Computed values

According to r2SCAN+U, wolframite-type MgWO4 in P2/c has a B0 of 151 GPa. Experimentally, MgWO4 (P2/c) has a bulk modulus of 144 GPa (single crystal, high-pressure single-crystal diffraction of Macavei and Schulz).
At the the study of adsorption in HSE06 (starting from r2SCAN's structures) level, a (103)-oriented surface of LaRh5P2 in Immm shows an Ead of H using HSE06 of -0.82 eV, an adsorption energy E_ads of CO calculated with the HSE06 hybrid functional of -2.042 eV and a HSE06 adsorption energy difference E_ads(H) − E_ads(CO) of 1.22 eV.
At the r2SCAN+rVV10 level, Bi24NbSb7Te48 in P1 shows an average volume per atom of 35.6 Å³/atom.
According to r2SCAN, Ta2As4O15 in P21 has a total magnetic moment per atom of 0.00 μB/atom.
At the DD-RSH-CAM with spin-orbit coupling level, Li2Ba4Cd3As6 in Cmcm shows an offset of the lowest direct gap above the band gap calculated with DD-RSH-CAM of 0.06 eV.
According to G₀W₀@r2SCAN (with r2SCAN's spin-orbit coupling added), ZnAl2GeN4 in Pmn21 has a computed spin-orbit-corrected G0W0 minimum direct gap of 4.84 eV and a computed minimum direct gap minus fundamental gap from G0W0 with spin-orbit coupling of 0.00 eV.
At the r2SCAN level, LaGaGe in P3m1 shows a total magnetic moment per atom of 0.00 μB/atom.
At the HSE06 level, Ca2AlO3Br in P4/nmm shows an average volume per atom of 15.5 Å³/atom.
According to r2SCAN, Ba2GaSnN in P21/m has a modulus of elasticity in shear of 24 GPa and a Young's modulus of elasticity of 60 GPa.
According to r2SCAN, Lu3NbO7 in C2221 has a heat of formation of -3.59 eV atom⁻¹.
According to r2SCAN, Li3CuAg4 in I4/mmm has a total magnetic moment per atom of 0.00 μB/atom.
According to the study of doping limits (r2SCAN, against HSE06's band edges), Ba3Ta4O12F2 in R-3m has an n-type pinning energy below the CBM of 0.60 eV and a p-type pinning energy relative to the VBM of 2.13 eV.
According to r2SCAN+rVV10, Ho2Ni2In in Cmmm has a heat of formation of -0.58 eV atom⁻¹.
According to the study of doping limits (r2SCAN, against HSE06's band edges), Li4Sr3P4 in Immm has an n-type pinning energy below the CBM of -0.248 eV and a p-type pinning energy relative to the VBM of -0.62 eV.
At the derived from HSE06, and from the study of doping limits (r2SCAN+rVV10, against HSE06's band edges) level, anti-Ruddlesden–Popper Ca4As2O shows a Fermi energy range ΔEF between the two doping limits of 2.79 eV.
At the HSE06 level, CuMg2AlSe4 in I-4 shows a total magnetic moment per atom of 0.00 μB/atom.
At the r2SCAN level, the (10-14) surface of SrZrP2 in R-3m shows an E_vac − EF of 3.80 eV.
At the r2SCAN+rVV10 level, the point defect V_In^{0} in RbInO in C2/m shows a vacancy-induced Δμ_tot of 1 μB.
At the r2SCAN level, Zr3SiN in Cmcm shows an average volume per atom of 16.6 Å³/atom.
At the r2SCAN level, the (001) surface of Ti2NbAl in Cmcm (remark: on (001), with the saddle 0.62 eV below the gas) shows an energy barrier for dissociating gaseous NH3 on the surface (r²SCAN) of 0.00 eV.
At the r2SCAN level, NaAu4Ga2 in P21/c shows an average volume per atom of 18.3 Å³/atom. When NaAu4Ga2 (P21/c) is measured, the volume is 18.04 Å³/atom (293 K, diffraction).
According to HSE06, BiInTeO6 in P-31c has a computed smallest direct gap of 3.68 eV and a computed energy gap including spin-orbit interaction of 2.92 eV.
At the RPBE level, a (100)-oriented surface of CuCdIn4 in P4/mcc (remark: relaxed again to a volume 11% larger than its try's) shows an oxygen adsorption energy calculated with the RPBE functional of 0.80 eV, an energy of adsorption of CO (GGA-RPBE) of -0.01 eV and an O adsorption energy minus CO adsorption energy (RPBE) of 0.81 eV.
According to r2SCAN, a (131)-oriented surface of Sc2Ni3P4 in Cmce (without spin polarization) has an E_vac − EF of 4.63 eV.
According to r2SCAN, PrNi2Pt3 in P6/mmm has a crystal density of 13.99 g/cm^3, a decomposition energy (negative if stable) of -15 meV per atom and a DOS at EF of 0.79 per eV per atom.
At the r2SCAN level, CrP in Pnma shows a modulus of elasticity in shear of 92 GPa and a Young's modulus of elasticity of 204 GPa.
According to HSE06, Cu2ZnSiTe2S2 in C2 has a computed E_gap of 1.78 eV.
According to r2SCAN, NbRh3 in Pm-3m has an average volume per atom of 14.5 Å³/atom. Experiment gives NbRh3 (Pm-3m) a volume of 14.43 Å³/atom (diffraction).
At the RPBE level, the (001) surface of Pd2Au in C2/c (slab: large) shows an energy of adsorption of OH (GGA-RPBE) of 1.08 eV, an energy of adsorption of OOH (GGA-RPBE) of 4.12 eV and an E_ads(OH) − E_ads(OOH) (RPBE) of -3.043 eV.
According to PBEsol, SrGdBi in I4/mmm has a heat of formation of -0.77 eV atom⁻¹.
According to r2SCAN, the (120) surface of Tl2Cu2GeTe4 in Fmm2 has a γ_surf of 0.23 J m-2.
According to r2SCAN, the (010) surface of LiGeSbTe3 in P1 has a γ_surf of 0.28 J m-2.